DFT results

vdW-DF3-opt2 predicts that a (100) film of HfPd2Cu (about 8 Å thick ({110} on the underlying tetragonal axes), with Li for the outermost Cu) has a mean density of states in a window of roughly ±0.2 eV centred on E_F of 0.806 states/eV per atom. MACE-MPA-0+D3(BJ) (machine-learned potential) predicts that an Ag dopant on a Ti site (Ag_Ti) in orthorhombic TiBaO3 in Amm2 (1/8 substitution) has a substitution energy E_sub of 10.69 eV. HSE06 gives hexagonal Al3NiPtPdZr3 in P-6 a calculated bandgap energy of 0.00 eV. r2SCAN gives Ru2CoPtAl4 in Cmmm a mean density of states in a window of roughly ±0.4 eV centred on E_F of 0.382 states/eV per atom, a spin polarisation near the Fermi level of -3.47 % and a highest spin moment of any atom of 0.897 Bohr magnetons. PET-OMat-S (machine-learned potential) gives hexagonal Pd3Nb in P63/mmc a Hill-averaged shear modulus G_H of 79.18 GPa, a Young's modulus E in the Hill approximation of 208.9 GPa, an elastic stiffness c11 of 328.4 GPa, an elastic stiffness c12 of 149.2 GPa, an elastic stiffness c13 of 113.6 GPa and an elastic stiffness c33 of 327.3 GPa. r2SCAN predicts that a neutral In vacancy (site 3 of 3) in Ag2In in P-6m2 (48-atom cell, Ag-rich) has a formation energy of 0.42 eV. PBEsol+D3 predicts that the (010) surface of LiCaGaN2 in P21/c (6.9 Å film) has an E_vac − E_VBM of 3.79 eV. r2SCAN+SOC gives the (101) facet of tetragonal ZnAg2Ca3 in P4/mmm (thickness t = 3.4 Å) (remark: doubtful) a mean density of states in a window of roughly ±0.2 eV centred on E_F of 0.850 states/eV per atom. LDA (VWN) predicts that In substituting for Ga (site 2 of 3) in U2RuGa8 in P4/mmm (12.5% In) (remark: not the ground state) has a mean density of states in a window of roughly ±0.4 eV centred on E_F of 1.276 states/eV per atom, a spin polarisation near the Fermi level of 34.96 %, a cell spin magnetic moment of 3.146 Bohr magnetons and a highest spin moment of any atom of 1.493 Bohr magnetons. HSE06 predicts that orthorhombic W2MgO6 in Pmn21 has a mean density of states in a window of roughly ±0.4 eV centred on E_F of 0.267 states/eV per atom. HSE06 predicts that Ni substituting for Fe in Fe2TlS2 in I4/mmm (1 in 10) has a substitution energy E_sub of -0.78 eV. HSE06 predicts that a neutral Si vacancy in NpAu2Si2 in I4/mmm (25-atom cell) has a mean density of states in a window of roughly ±0.4 eV centred on E_F of 0.231 states/eV per atom, a spin polarisation near the Fermi level of -2.06 %, a cell spin magnetic moment of 20.05 Bohr magnetons and a highest spin moment of any atom of 3.760 Bohr magnetons. r2SCAN gives tetragonal Pd8Ti in I4/mmm a lattice parameter along the a axis of 8.299 Å and a lattice constant c of 3.892 Å. optB88-vdW predicts that monoclinic Lu2GaInO6 in C2/m (remark: doubtful: it includes the strain energy of another functional's geometry) has a GaLuO3–InLuO3 mixing energy (Cmcm endmembers as reference) of 10.87 meV atom⁻¹. rVV10 predicts that a free-standing 2D crystal of monoclinic Pt2TaSSe5 in Cm (1 layer thick) has an enthalpy of formation of -0.32 eV per atom. r2SCAN gives a Sb dopant on a Fe site (Sb_Fe) in orthorhombic Al6Fe in Cmcm (1/4 substitution) (remark: doubtful) a substitution energy E_sub of 4.07 eV. HISS+SOC predicts that the (010) facet of orthorhombic-II HfO2 (thickness t = 4.9 Å) has a calculated smallest valence-to-conduction band gap at the same k-point of 7.170 eV. Experiment gives bulk HfO2 (monoclinic, P21/c) a smallest direct gap of 5.61 eV (powder, 300 K, diffuse reflectance). HSE06+D3(BJ) gives a free-standing 2D crystal of monoclinic USb2O6 in C2/m (thickness of 2 layers) an E_vac − E_VBM of 6.51 eV. r2SCAN-L predicts that rhombohedral Cr9W4 in R-3m has a mean density of states in a window of roughly ±0.4 eV centred on E_F of 1.114 states/eV per atom. MACE-MPA-0+D3(BJ) (machine-learned potential) gives Sc2AgAuSn2S8 in Imm2 a K_0 of 85 GPa. r2SCAN predicts that a (010) thin film of Cu2Ag2TeO6 (~9 Å thick, indexed on the ordered crystal's axes, outermost Cu replaced by Zn) has an E_vac − E_VBM of 4.78 eV. r2SCAN predicts that a S dopant on an O site (S_O) in orthorhombic Cu3CaO4 in Cmmm (dopant: S, 25%) (remark: doubtful: the moment doesn't fit the electron count, so bands are partly filled on this k-mesh) has a cell spin magnetic moment of 0.840 Bohr magnetons and a highest spin moment of any atom of 0.429 Bohr magnetons. r2SCAN predicts that a Si dopant on a vanadium site (Si_V) in alpha-V2Cu3O8 (1/4 substitution) has a lattice parameter along the a axis of 5.021 Å, a lattice constant b of 5.366 Å, a lattice constant c of 6.435 Å, an average of the 4 shortest interatomic distances from the doping site of 1.642 Å and a lattice volume change on a per-atom basis of -3.287 %. HSE12s predicts that the (001) surface of NiFe in I41/amd (12.4 Å film) (remark: doubtful: it includes the strain energy of another functional's geometry) has a surface energy σ of 0.94 J m-2. PBEsol predicts that orthorhombic Mo2TaBC in Pmc21 has a K_0 of 301 GPa. PBEsol predicts that the (001) facet of orthorhombic NiTiP in Pnma (thickness t = 6.9 Å) has a surface energy σ of 2.49 J m-2. optB88-vdW predicts that neutral Co on the Ni site (Co_Ni) in tetragonal NiCo2ScC in P4/mmm (30-atom supercell, referenced to the pure elements) (remark: doubtful: it includes the strain energy of another functional's geometry) has a formation energy of -0.13 eV. r2SCAN predicts that a neutral vacant Sn site (Va_Sn) (site 2 of 2) in trigonal SnSi5 in P3m1 (supercell size: 36 atoms) (remark: doubtful: a label or description may not fit the structure that was computed) has an average nearest-neighbor outward relaxation at the defect site of -0.725 Å. PET-OMat-S+D3(BJ) (machine-learned potential) predicts that monoclinic HfCu2Se3 in P21/m has a K_0 of 42 GPa. HSE06 predicts that a neutral vacant H site (Va_H) (10-fold site) in rhombohedral La2PoH4 in R-3m (49-atom supercell, referenced to the pure elements) (remark: doubtful: it includes the strain energy of another functional's geometry) has a formation energy of 1.14 eV. mBEEF predicts that RbCaVI4Cl2 in C2 (remark: doubtful: it includes the strain energy of another functional's geometry) has an enthalpy of formation of -1.64 eV per atom. PBEsol predicts that a (110) thin film of RuCrNbTa (≈11 Å thick, Cr → Ti substitution at the outermost Cr sites) has a mean NN distance of 2.634 Å, a thickness excluding van der Waals radii of 9.134 Å and a first-neighbor distance from a substitutional site to the film's host atoms of 2.678 Å.